Crystal	Symmetry	Case	expt.	Theory	Remark	Result
Al4NAs2Sb	R3m	-	-	MACE-MPA-0 (machine-learned potential)	-	C11 35.05 GPa; C12 98.24 GPa; C13 64.43 GPa; C33 141.1 GPa; C44 24.95 GPa
Eu4Sc7Ru4	Fm-3m	-	-	PBE+U	-	largest local magnetic moment (spin contribution) 6.720 μ_B
Al4TeSSe2	-	2D form	-	DFT (PBEsol)	doubtful	IP 5.44 eV
Ti2NbTaSi8	Pmm2	-	-	PET-OMat-S (machine-learned potential)	-	K0 143 GPa
LaAgOTe	P3m1	-	-	HSE06+D3(BJ)	-	calculated band gap 0.38 eV
Ti7IrSi8	Pm	-	-	DFT (PBEsol)	-	heat of formation -0.78 eV atom⁻¹
Hf2Ti3N5	C2/m	-	-	DFT (PBE)	-	mean atomic volume 10.5 Å³/atom
CsRbCl2	P-3m1	-	-	DFT (PBEsol)	-	total (electronic + ionic) dielectric constant 5.8
SrPbZrHfO6	I-4	-	-	MACE-MPA-0+D3(BJ) (machine-learned potential)	-	heat of formation -3.14 eV atom⁻¹
Nb3W2Mo2	Fmm2	-	-	DFT (PBEsol)	-	mean atomic volume 16.3 Å³/atom
ZrSi2N4	Cc	on the lattice of GeSi2N4	-	DFT (PBEsol)	-	average distance from each atom to its closest neighbor 1.755 Å; average of the 4 shortest interatomic distances from the Zr site 2.057 Å
MgPt	P213	-1.5% (001) biaxial strain	-	SevenNet-l3i5 (machine-learned potential)	-	mean atomic volume 16.4 Å³/atom
GeSi3	Cm	+0.75% axial strain in the [100] direction	-	MACE-MPA-0 (machine-learned potential)	-	mean atomic volume 21.2 Å³/atom
Cs2Pb2F3I3	Pmm2	-	-	PET-MAD-S 1.6 (machine-learned potential)	-	lowest zone-centre optic mode frequency (negative when imaginary) -77.87 cm-1
WMoS3Se	Cm	-3% (100) biaxial strain, out-of-plane dimension fixed	-	DFT (LDA)	-	calculated minimum direct band gap 1.195 eV
Si2GeN4	P21/m	shear strain of +1.2% between the [100] and [010] directions	-	DFT (r2SCAN)	-	electron effective mass m* 0.42 m_0
Mn4InAlB4	Cmmm	spins ferromagnetic	-	DFT (PBEsol)	-	net spin moment 0.10 μ_B/atom
boron nitride	F-43m	-2.4% axial strain in the [110] direction	unstrained BN (F-43m): static permittivity 7.1 (300 K, infrared reflectivity)	DFT (r2SCAN)	-	total (electronic + ionic) dielectric constant 6.8
Sr2ZrTiO6	P4mm	-	-	DFT (r2SCAN)	-	calculated minimum direct band gap 2.725 eV
TiPt2PdSi4	Pm	-4.5% (001) biaxial strain	-	DFT (r2SCAN)	-	mean atomic volume 14.5 Å³/atom
Al3NP2	P3m1	+1.5% (0001) biaxial strain	-	DFT (r2SCAN)	without LO-TO splitting	highest Γ-point phonon frequency 691 cm-1
Y2Ru3Ni	R-3m	+2% (11-20) biaxial strain	-	PET-OMAD-S (machine-learned potential)	-	strain energy 5.333 meV atom⁻¹; average in-plane stress (σxx + σyy)/2 (tensile > 0) 2.678 GPa
KNbS3	R3m	-	-	MACE-MPA-0 (machine-learned potential)	without LO-TO splitting	highest Γ-point phonon frequency 363 cm-1
MnFe2Ni3	P2/m	-2.25% (001) biaxial strain	-	AM05	-	net spin moment 1.31 μ_B/atom
LuSbPNF2	Pm	-	-	DFT (PBE)	-	shortest bond length from Lu to its first coordination sphere 2.016 Å; maximum first-shell Lu–neighbour separation r_max 2.233 Å
SnGe4SeTe4	Cm	-2% (010) biaxial strain	-	HSE06@PBE	doubtful: the k-points may have missed a band edge, or a crossing of bands	calculated band gap 0.55 eV
Ga2B4N5As	P3m1	-	-	DFT (LDA)	doubtful: the k-mesh, or the interpolation on it, may be too coarse	electronic density of states near the Fermi level (within about 0.4 eV) 0.185 states/eV per atom
CdZn4S5	R3m	+2% axial strain in the [0001] direction	-	DFT (LDA)	-	harmonic mean of the directional hole effective masses 0.519 m_0
Bi2Te	P-3m1	+1.5% (0001) biaxial strain	-	GFN1-xTB (tight binding)	-	strain energy 2.343 meV atom⁻¹; average in-plane stress (σxx + σyy)/2 (tensile > 0) 0.671 GPa
SnGe3O8	C2/m	-	-	DFT (LDA)	-	electron effective mass m* 0.23 m_0
fluorite-type PtSn2	Fm-3m	-	-	MACE-MPA-0 (machine-learned potential)	-	longitudinal sound velocity vl (polycrystalline) 3.364 km/s; transverse elastic wave velocity in the polycrystal 1.525 km/s; Debye characteristic temperature from elastic data 178.6 K
hafnium silicate	Fmmm	+2.4% (100) biaxial strain	-	DFT (LDA)	doubtful	electron effective mass m* 1.24 m_0